Simulation summary

DFT (PBE) predicts that Al1 Ge1 W8 in Cmmm, orthorhombic has a formation energy of 0.09 eV/atom. DFT (PBE) gives Ca2 Mn1 O6 Os1 in P2$_1$/c, monoclinic a largest atomic moment of 2.75 μB, a magnetisation of 0.10 T and a size of the spin polarisation at Fermi level of 99 %. r2SCAN meta-GGA gives La2 Sb4 Zn1 in I-4m2, tetragonal a density of 6.80 g/cm³, an energy above competing phases of 8 meV/atom, a cohesive energy of 3.72 eV/atom and a states at Fermi level of 0.31 per eV per atom. HSEsol gives Cd1 Se4 Y2 in P2/m, monoclinic a theoretical least direct gap of 2.12 eV, a density of 5.49 g/cm³ and an energy above competing phases of 84 meV/atom. r2SCAN+U gives Lu2FeO4 in I41/amd a net magnetic moment of 0.00 μB/atom. r2SCANh gives La3W2N7 in Fmm2 a theoretical band gap of 1.51 eV. G0W0@r2SCAN gives As2 Mg1 Si1 in P2$_1$, monoclinic (start: r²SCAN) a least direct gap by G0W0 from r2SCAN of 2.09 eV and an excess of the least direct gap over the band gap by G0W0 from r2SCAN of 0.00 eV. Experimentally, As2 Mg1 Si1 (I-42d) has a band gap of 1.83 eV. HSE06 hybrid DFT predicts that Cu1 K2 P1 in Cmcm, orthorhombic has a theoretical least direct gap of 2.01 eV.